Computed values

crystal	symmetry	case	theory	remark	computed bandgap [eV]	measured
ScBiSeTe₂	R3m	-	GW (G0W0@PBE)	-	0.90	-
PtPdSi	P63/mmc	on the lattice of PtNiSi	PBEsol	-	0.00	-
Pb₂STe	P4/nmm	1.5 GPa	PBEsol	-	0.00	-
AuYNa₂I₆	Fm3̄m	-	HSE06	-	2.22	-
TaNb2AsO10	Pm	-	HSE06@PBE	-	3.03	-
Sn₂CaSrO₆	Fm3̄m	2.5 GPa	HSE06	-	3.61	-
L10 FeNi	P4/mmm	uniaxially strained by +1.5% along [100]	optB88-vdW	-	0.00	-
InBPSb	Pmm2	-	PBE+D2	-	0.00	-
4H-SiC	P63mc	+4.5% biaxial strain in the (0001) plane, other dimensions held	HSE06@PBE	-	2.83	unstrained SiC (4H, P63mc): band gap = 3.25 eV (300 K)
Ge₂SSe	-	nanosheet	HSE06@PBE	-	1.82	-
lanthanum yttrium sulfide (LaYS₃)	P3m1	-	HSE06	-	2.98	LaYS3 (P21/m): band gap = 2.0 eV (at an unstated temperature)
TlCuO	Cmcm	-	rSCAN	-	0.50	-
β-Ge3N4	P63/m	-	PBE	-	1.87	-
ScBAlN3	P3m1	-	r2SCAN	-	3.06	-
D023 zirconium trialuminide	-	+4.5% (001) biaxial strain, out-of-plane dimension fixed	PBE	-	0.00	unstrained ZrAl3 (tetragonal, I4/mmm): band gap = 0 eV (a metal, no gap)
Ta2O5	Pmm2	-	r2SCAN	-	2.49	Ta2O5 (Amm2): band gap = 4.0 eV (powder, diffuse reflectance)
SnTiBa₂O₆	I4/mmm	keeping the Sr₂TiSnO₆ lattice	PBE	-	3.09	-
Ti₂ZrHfGe₂Si₆	C2	-	r2SCAN	-	0.00	-
gallium(II) sulfide (GaS)	R3m	keeping the GaSe lattice	PBE+D3(BJ)	-	0.85	GaS (3-layer polytype, R3m): band gap = 2.53 eV (nanostructure, optical)
h-boron nitride	-	-	HSE06+SOC	-	4.85	band gap = 5.8 eV (hexagonal (h-BN), reflection)
Ni₃PdGe₂Si₂	Pm	(100) biaxial strain, ε = +2.4%	r2SCAN	-	0.00	-
CdS	P63/mmc	-	HSE06@PBE	-	1.39	CdS (hexagonal (greenockite)): band gap = 2.42 eV (direct)
LiMnAsO4	I-4	+1.6% uniaxial strain along [001]	PBE+U	-	2.45	-
Nb₂Ta₃N₅	Amm2	+1% (001) biaxial strain, out-of-plane dimension fixed	r2SCAN	-	0.00	-
calcium acetylide-I	-	-	B3PW91	-	3.04	-
Zn₃SnO₄	P3m1	-	PBE0@PBE	-	1.35	-
Sr2GaMnO5F	Pmmm	-	PBE	not the ground state	0.00	-
RuNi	P4/mmm	-	WC	-	0.00	-
Ga₂InYO₆	R3	keeping the ScInGa₂O₆ lattice	WC	-	2.80	-
TiZrSe4	P-3m1	-	LDA	-	0.00	-
SnGe2Si3N8	Pm	+2% uniaxial strain along [001]	PBE+D3(BJ)	-	2.49	-
K2SnGeCl6	P4/mmm	at 6 GPa	HSE06+D3(BJ)	-	0.00	-